LaSbTe [No. 129] | PBE | lattice constant a 4.421 Å | lattice constant c 9.677 Å [experiment: a = 4.399, c = 9.566 Å (single crystal, 273 K, single-crystal X-ray diffraction)]
Zn4Si3GeN8 [No. 1], C dopant on a N site (site 6 of 8), 1/16 substitution | r²SCAN | lattice constant a 5.103 Å | lattice constant b 5.282 Å | lattice constant c 6.321 Å | mean distance from the doped site to its 2 nearest neighbours 1.827 Å | change in volume per atom 0.900 %
willemite-II silicon nitride, Ge dopant on a N site, 1/16 substitution | PBEsol | lattice constant a 6.594 Å | mean distance from the doped site to its 3 nearest neighbours 2.162 Å | change in volume per atom 6.382 %
Al5GaN4As2 [No. 157] | PBEsol | lattice constant a 5.926 Å | lattice constant c 5.525 Å | density 4.057 g/cm³ | mean distance to the nearest neighbour 1.989 Å | mean distance from As to its 4 nearest neighbours 2.350 Å
InGaSeTe [No. 187], S dopant on a Te site, 1/8 substitution | PBE+D3(BJ) | lattice constant a 4.028 Å | lattice constant c 16.47 Å | mean distance from the doped site to its 3 nearest neighbours 2.537 Å | change in volume per atom -1.553 %
SnSiO4 [C2] | PBE | lattice constant a 13.29 Å | lattice constant b 5.080 Å | lattice constant c 9.242 Å | density 2.997 g/cm³ | mean distance to the nearest neighbour 1.741 Å | β of the conventional cell 131.5 °
Mg2HgZn2Te5 [No. 8], Ag dopant on a Mg site (site 2 of 2), 1/6 substitution | PBE | lattice constant a 7.815 Å | lattice constant b 4.518 Å | lattice constant c 18.74 Å | mean distance from the doped site to its 4 nearest neighbours 2.766 Å | change in volume per atom -0.578 %
GeSn4 [No. 12] | PBEsol | lattice constant a 7.800 Å | lattice constant b 4.512 Å | lattice constant c 18.61 Å